At the r²SCAN level, AuSr2P (R3m, #160) (using the Ba2AuP cell parameters) (remark: doubtful) shows a hole conductivity effective mass (directional harmonic mean) of 1.667 m₀.
According to rVV10, C14H12N2O4 (P-1, #2) (biaxially strained by +1.6% in the (001) plane, cell otherwise fixed) has a hole conductivity effective mass (directional harmonic mean) of 3.713 m₀, an E(ε) − E(0) of 0.797 meV/atom and a mean in-plane stress σ∥ (positive = tensile) of 0.833 GPa.
According to vdW-DF2, TiPbAs2O8 (C2/m, #12) (remark: doubtful) has a hole conductivity effective mass (directional harmonic mean) of 2.411 m₀.
At the rVV10 level, C2H12Ga2N2 (P21/c, #14) (remark: doubtful) shows a hole conductivity effective mass (directional harmonic mean) of 2.177 m₀.
According to PBEsol, ZrAg2SSe2 (Cmc21, #36) (remark: doubtful) has a hole conductivity effective mass (directional harmonic mean) of 0.470 m₀.
According to r2SCAN+rVV10, ZrSn3S3Se5 (P3m1, #156) has a hole conductivity effective mass (directional harmonic mean) of 0.669 m₀.
At the PBEsol level, Ga4BP5 (R3m, #160) shows a hole conductivity effective mass (directional harmonic mean) of 0.224 m₀.
At the mBEEF level, Mg2PN3 (Cmc21, #36) (-1.2% equibiaxial strain in (100)) shows a hole conductivity effective mass (directional harmonic mean) of 1.166 m₀.
According to SCAN+rVV10, GdSH (P-6m2, #187) has a hole conductivity effective mass (directional harmonic mean) of 0.186 m₀ and a maximum local spin moment of 6.861 μB.
According to BLYP+D3, Bi2SrO4 (C2/m, #12) (-1% equibiaxial strain in (100)) has a hole conductivity effective mass (directional harmonic mean) of 1.984 m₀.
At the PBEsol level, Cd5ZnSSe5 (P3m1) (-1% biaxial strain in the (0001) plane) shows a hole conductivity effective mass (directional harmonic mean) of 0.176 m₀, an E(ε) − E(0) of 1.580 meV/atom and a mean in-plane stress σ∥ (positive = tensile) of -0.863 GPa.
At the rMS-RPBEl level, ordered RbTe0.75Se0.25 (Pm, #6) (+1.5% equibiaxial strain in (001)) shows a hole conductivity effective mass (directional harmonic mean) of 0.768 m₀.
According to PBEsol, Hg2ZnCd3O6 (C2/c, #15) (remark: doubtful) has a hole conductivity effective mass (directional harmonic mean) of 0.994 m₀.
At the mBJ level, mercury tungstate (Cmcm, #63) shows a hole conductivity effective mass (directional harmonic mean) of 1.593 m₀.
According to r²SCAN, Y2Sc2InN5 (C2/m) has a hole conductivity effective mass (directional harmonic mean) of 0.520 m₀, a median photon energy hν for optical transitions of 5.564 eV and an energy relative to the Imm2 ordering of -5.943 meV/atom.
According to r2SCAN+rVV10, C5H6N2O5 (P-1, #2) (+2.4% equibiaxial strain in (001)) has a hole conductivity effective mass (directional harmonic mean) of 2.117 m₀.
At the PBEsol level, monoclinic TaBiBa2O6 (uniaxial strain ∥ [010]: -4.5%) (remark: doubtful) shows a hole conductivity effective mass (directional harmonic mean) of 0.434 m₀.
According to vdW-DF3-opt1, PbLa2I2 (R-3m, #166) (biaxially strained by +1% in the (001) plane, cell otherwise fixed) has a hole conductivity effective mass (directional harmonic mean) of 0.604 m₀, an E(ε) − E(0) of 1.495 meV/atom and a mean in-plane stress σ∥ (positive = tensile) of 0.629 GPa.
According to mBJ, NaCaTlSi (F-43m) (remark: doubtful: the gap is so narrow that the bands may be inverted) has a hole conductivity effective mass (directional harmonic mean) of 0.116 m₀.
At the r²SCAN level, PbMgF4 (Cmcm) (remark: doubtful) shows a hole conductivity effective mass (directional harmonic mean) of 2.234 m₀.
At the LDA level, Cd2SrBr6 (C2/m, #12) shows a hole conductivity effective mass (directional harmonic mean) of 1.641 m₀.
According to AM05, InAlPAs (Pmm2) (at 1.5 GPa) has a hole conductivity effective mass (directional harmonic mean) of 0.199 m₀.
According to MS-PBEl, HgPb3Te4 (P1, #1) (remark: doubtful) has a hole conductivity effective mass (directional harmonic mean) of 0.181 m₀.
At the r²SCAN level, nickel orthosilicate (Fd-3m, #227) (+3% equibiaxial strain in (001)) shows a hole conductivity effective mass (directional harmonic mean) of 1.319 m₀, a maximum local spin moment of 1.670 μB and a mean in-plane stress σ∥ (positive = tensile) of 10.45 GPa. In experiments on unstrained Ni2SiO4 (Pnma), the ordered moment is 2.03 μB (for Ni, 2 K, neutron powder diffraction).